Calculated properties

InGaAlAs3 in P3m1 was studied in HSE06@PBE, where its theoretical band-gap energy equals 0.89 eV.
Within PET-OMat-S (machine-learned potential), BaSrHfTiO₆ in #216 is found to have a cell volume per atom of 13.6 Å^3/atom.
Within MACE-MPA-0 (machine-learned potential), MgSnSb₂ in #46 is found to have a formation energy from the elements of -0.05 eV per atom.
Within GGA-PBE, an isolated sheet of Ti₃SnS₈ is found to have a WF of 6.17 eV.
GaAlAs2 in Cm (+1.6% biaxial strain in the (100) plane) was studied in GGA-PBEsol (remark: doubtful), where its effective mass of electrons equals 0.17 m0.
Within GGA-PBE, PbSnSeTe in #123 (-1% uniaxial strain along [110]) is found to have a cell volume per atom of 31.9 Å^3/atom.
Cd₅ZnSSe₅ in #8 (-1.2% uniaxial strain along [010]) was studied in Stillinger-Weber (force field), where its strain energy equals 1.055 meV/atom and its uniaxial stress (tension positive) equals -1.075 GPa.
Within GFN1-xTB (tight binding), CoNi3Si8 in R-3m is found to have a cell volume per atom of 14.6 Å^3/atom.
CaCN₂ in #166 (+1.2% uniaxial strain along [11-20]) was studied in PET-OMat-S (machine-learned potential), where its cell volume per atom equals 15.0 Å^3/atom. As measured, unstrained CaCN2 (R-3m) has a volume of 14.54 Å³/atom (diffraction).
Within GGA-PBE, BeCo₂Si in #225 (on the lattice of MnCo2Si) is found to have a theoretical band-gap energy of 0.00 eV.
Within BLYP, NaCa₂Ta₃O₁₀ in #123 is found to have a theoretical band-gap energy of 2.18 eV.
Within GGA-PBE, AgCo₂ in #164 is found to have a longitudinal wave velocity of the polycrystalline aggregate of 4.954 km/s, an isotropic aggregate VS of 2.590 km/s and a ΘD (elastic) of 363.8 K.
Fe₃Mn₆GeSi₂ in #164 (-1.5% biaxial strain in the (0001) plane) was studied in MACE-MPA-0 (machine-learned potential), where its cell volume per atom equals 11.2 Å^3/atom.
Within DFT-LDA, δ3-MoN (+0.75% biaxial strain in the (0001) plane) is found to have a relative change in the (0001) interplanar spacing of -0.459 %.
InAl in #166 (at 8 GPa) was studied in GGA-PBEsol, where its unit-cell parameter a equals 3.049 Å, its c-axis length equals 14.06 Å, its ρ_calc equals 6.239 g/cm³, its average distance from each atom to its closest neighbor equals 2.931 Å, its d_min(Al–first shell) equals 2.931 Å and its largest Al–ligand distance in the first coordination shell equals 3.049 Å.
Cu2SbBr in R-3m was studied in GGA-PBE, where its cell volume per atom equals 19.9 Å^3/atom.
Rb₄SeS₄ in #215 was studied in DFT-LDA, where its theoretical minimum vertical band gap equals 1.395 eV.
Ta₂W₂C₃N in #42 was studied in rSCAN, where its average DOS within approximately ±0.2 eV of the Fermi level equals 0.367 states/eV per atom.
LaIrP in I41md (-2.25% biaxial strain in the (110) plane) was studied in rev-vdW-DF2, where its average DOS within approximately ±0.2 eV of the Fermi level equals 0.683 states/eV per atom, its strain energy equals 15.14 meV/atom and its mean in-plane stress (negative in compression) equals -5.187 GPa.
VCr2AlO6 in R3 was studied in r²SCAN (remark: not the ground state; doubtful: it includes the strain energy of another functional's geometry), where its formation energy from the elements equals -2.67 eV per atom.
Ta₃W₂Pt₅ in #123 (-0.75% biaxial strain in the (001) plane) was studied in PET-OMAD-S (machine-learned potential), where its strain energy equals 2.914 meV/atom and its mean in-plane stress (negative in compression) equals -4.038 GPa.
Within GGA-PBEsol, Zn₃InGaO₆ in #160 is found to have a theoretical minimum vertical band gap of 0.977 eV.
Mn₃SnC in #221 was studied in r²SCAN, where its average DOS within approximately ±0.2 eV of the Fermi level equals 0.579 states/eV per atom, its degree of spin polarisation around EF equals -14.57 % and its maximum atom-resolved spin moment equals 3.635 Bohr magnetons. When it is measured, the ordered moment is 2.3 μB (cubic antiperovskite, for Mn, 6 K, neutron powder diffraction).
Within WC, LaAs₃O₈ in #8 (at 3 GPa) is found to have a theoretical band-gap energy of 0.82 eV.